Experimentally, Nb (Im-3m) has a = 3.3 Å (bcc, 273 K). At the vdW-DF-cx level, Nb in Im-3m shows an a-axis lattice constant of 3.277 Å.
Measurements on KTaO3 (Pm-3m) find a = 3.989 Å (perovskite). At the MS2 level, potassium tantalate in Pm-3m shows an a-axis lattice constant of 3.986 Å.
Measurements on Sb2O3 (Fd-3m) find a = 11.152 Å (senarmontite, single crystal, X-ray diffraction). At the r²SCAN level, Sb2O3 in Fd-3m shows an a-axis lattice constant of 11.300 Å.
In the lab, Ag2In2GeSe6 (Cc) shows a = 12.692, b = 7.492, c = 12.644 Å (on the paper's own axes). At the optB86b-vdW level, Ag2In2GeSe6 in Cc shows an a-axis lattice constant of 12.786 Å, a b of 7.552 Å, a cell parameter along the c axis of 12.726 Å and an angle between the a and c axes of 109.95 °.